Q: What does DFT-LDA give for CaSnS3 [Pm-3m] (at 12 GPa)?
A: The Poisson's ratio (Hill) is 0.357, the aggregate compressional wave velocity VP is 6.532 km/s, the transverse elastic wave velocity in the polycrystal is 3.083 km/s and the Debye temperature ΘD from the average sound velocity is 375.1 K.

Q: What does r²SCAN give for Al6N2P3As [P3m1]?
A: The V/N is 17.2 Å³ per atom.

Q: What does r²SCAN give for ordered Mg0.5Zn0.5LaSn [Immm]?
A: The lattice constant a is 4.518 angstrom, the lattice parameter b is 4.542 angstrom, the unit cell dimension c is 16.17 angstrom, the density is 6.054 g/cm^3 and the nearest-neighbor distance averaged over all atoms is 3.125 angstrom.

Task: estimate the SevenNet-0 (machine-learned potential) result for Ni3CuIn2 [P3m1].
Answer: formation enthalpy 0.18 eV per atom

Task: estimate the r2SCAN+SOC result for Zr3RuZn2 [I4/mmm] (ordering with I4/mmm symmetry, 56% of pairs unlike).
Answer: computed VBM–CBM gap 0.00 eV

Task: estimate the HSE06+D3 result for ScBi3Sb2Te9 [P3m1] (uniaxial strain ∥ [11-20]: +1%, transverse dimensions constant).
Answer: computed min. direct gap 0.637 eV, strain energy 0.701 meV per atom and axial stress under uniaxial loading (tensile positive) 0.688 GPa

In the lab, SiPd2 (P-62m) shows a volume of 13.94 Å³/atom (diffraction).
Q: What does GGA-PBEsol give for SiPd2 [I4/mmm]?
A: The V/N is 13.8 Å³ per atom.

Q: What does PBEsol+D3(BJ) give for Ca2In [Cmcm] (external pressure of 1.5 GPa) (remark: doubtful)?
A: The N(E) within ~0.2 eV of EF is 0.738 states/eV per atom.

Task: estimate the r2SCAN+D3(BJ) result for NbOBrI2 [C2/m] (+0.5% biaxial strain in the (010) plane).
Answer: V/N 29.7 Å³ per atom

In the lab, unstrained BaZrO3 (cubic perovskite, Pm-3m) shows a smallest direct gap of 5.3 eV (Γ-Γ).
Task: estimate the HSE result for BZO (BaZrO3) [I4/mcm] (+6.75% shear deformation between [110] and [001]).
Answer: computed min. direct gap 4.441 eV, strain energy 19.25 meV per atom and shear stress σs 6.273 GPa

Q: What does BEEF-vdW give for iridium monosilicide (IrSi) [P21/c] (ε_biax = -2.4% in the (001) plane)?
A: The computed VBM–CBM gap is 0.00 eV.

Q: What does v2-sregTM give for LiSmS2 [P4/mmm]?
A: The N(E) within ~0.4 eV of EF is 0.705 states/eV per atom, the electron spin polarization in an energy window around EF is 91.78 % and the maximum local spin moment is 4.999 Bohr magnetons.